DFT results

Compound  Space group  System  Functional  Remark  Result  observed
Cs2AgSbCl6 double perovskite  Fm-3m  -  r²SCAN  -  formation energy -1.5 eV/atom  -
NaSb  P21/c  -  HSE06  -  calculated band gap 0.9 eV  band gap = 0.82 eV
KInSe2  C2/c  -  MS2  -  lattice constant a 11.526 Å; lattice constant b 11.536 Å; lattice constant c 15.709 Å; cell angle β 100.48 degrees  -
Rb2Cu2TiS4  P42/mcm  -  B3LYP  -  formation energy -1.3 eV/atom  -
TmPt2  Fd-3m  -  SCAN  -  lattice constant a 7.513 Å  a = 7.556 Å (diffraction)
Nb3Ir  Pm-3n  -  PBEsol  -  magnetic moment 0.0 μB/atom  -
RbFeMo2O8  P-3m1  -  vdW-DF-cx  in its own antiferromagnetic order  magnetic moment 0.0 μB/atom  -
La2O2Te  I4/mmm  -  LDA  -  lattice constant a 4.048 Å; lattice constant c 12.831 Å  a = 4.113, c = 13.08 Å (diffraction)
CsBi4Te6  C2/m  on the r2SCAN+rVV10 structure  HSE06  -  calculated least direct gap 0.75 eV  band gap = 0.1 eV (approximate value)
UB4  P4/mbm  -  B3LYP  -  spin moment of U 2.12 μB  -
rock salt LaSb  Fm-3m  -  r²SCAN+D4  -  lattice constant a 6.542 Å  a = 6.488 Å (NaCl type)
TiRh  P4/mmm  -  vdW-DF2  -  volume 16 Å³/atom  volume = 14.60 Å³/atom (diffraction)
cubic SrTiO3  -  -  optB86b-vdW  -  calculated least direct gap 2.21 eV  smallest direct gap = 3.75 eV (cubic perovskite)
K3GdF6  P21/c  -  r²SCAN  the highest polar mode's  TO phonon at Γ 378 cm⁻¹  -
BaHo2ZnO5  Pnma  -  PBE0  -  electronic permittivity 3.98  -
inyoite (CaB3O3(OH)5·4H2O)  -  -  BLYP  -  elastic constant C33 43.6 GPa; elastic constant C44 13.6 GPa; elastic constant C66 13.8 GPa  -
CeNi2Al3  P6/mmm  -  optB88-vdW  -  volume 16 Å³/atom  -
FeAl2O4 spinel  -  -  PBE+D3  D3 may have made this false  lattice constant a 8.155 Å  a = 8.15 Å (hercynite, spinel, 298 K, X-ray diffraction)
calcite-type FeBO3  -  -  PBE  -  lattice constant a 4.658 Å; lattice constant c 14.649 Å  a = 4.628, c = 14.488 Å (calcite type, 298 K, X-ray powder diffraction)
CrB-type NbB  -  -  vdW-DF2  -  lattice constant a 3.362 Å; lattice constant b 8.904 Å; lattice constant c 3.199 Å  a = 3.296, b = 8.722, c = 3.165 Å (polycrystal, 295 K, powder X-ray diffraction, on the paper's own axes)
rhombohedral TiF3  -  -  r²SCAN0  -  calculated band gap 3.9 eV  -
cubic InAs  F-43m  lattice parameters and atomic positions from r2SCAN+rVV10  HSE06 with spin-orbit coupling  -  calculated band gap 0.3 eV  band gap = 0.36 eV
rock salt BaTe  Fm-3m  lattice parameters and atomic positions from r2SCAN+rVV10  G₀W₀@r²SCAN  -  calculated band gap 3.0 eV  -
D022 VAl3  I4/mmm  -  vdW-DF-cx  -  formation energy -0.3 eV/atom  formation enthalpy = -111 kJ/mol (at 298 K, by calorimetry)
NdAlO3 perovskite  R-3c  -  r²SCAN+rVV10  -  volume 11 Å³/atom  volume = 10.69 Å³/atom (diffraction)
Y3Ga5O12  Ia-3d  -  r²SCANh  -  static dielectric constant 12  static permittivity = 12.6 (garnet)
w-AlN  -  -  rev-vdW-DF2  -  isotropic shear modulus 122 GPa; isotropic Young's modulus 304 GPa; isotropic Poisson's ratio 0.243; elastic constant C11 380 GPa; elastic constant C12 131 GPa; elastic constant C13 99.5 GPa  shear modulus = 130 GPa (polycrystal, ultrasonic), Young's modulus = 345 GPa (bulk value), Poisson's ratio = 0.24 (ceramic), C11 = 410 GPa, C12 = 140 GPa, C13 = 100 GPa (wurtzite, 300 K)
Na2ZnGe2S6  Cc  -  LDA  -  lattice constant a 7.081 Å; lattice constant b 12.157 Å; lattice constant c 11.233 Å; cell angle β 99.58 degrees  -
cubic BaSnO3  Pm-3m  -  HSE06  -  calculated band gap 2.6 eV  band gap = 3.2 eV (perovskite)
CoSb2O6  P42/mnm  -  rVV10  -  spin moment of Co 2.47 μB  ordered moment = 3.3 μB (for Co, give or take 0.2, extrapolated to 0 K, by neutron diffraction)
SrIn2As2  P63/mmc  -  LAK  -  lattice constant a 4.322 Å; lattice constant c 18.552 Å  a = 4.222, c = 18.11 Å (hexagonal EuIn2P2 type, single crystal, 200 K, single-crystal X-ray diffraction)
1T-NiTe2  P-3m1  -  revTPSS  -  formation energy -0.2 eV/atom  formation enthalpy = -21 kcal/mol (298 K)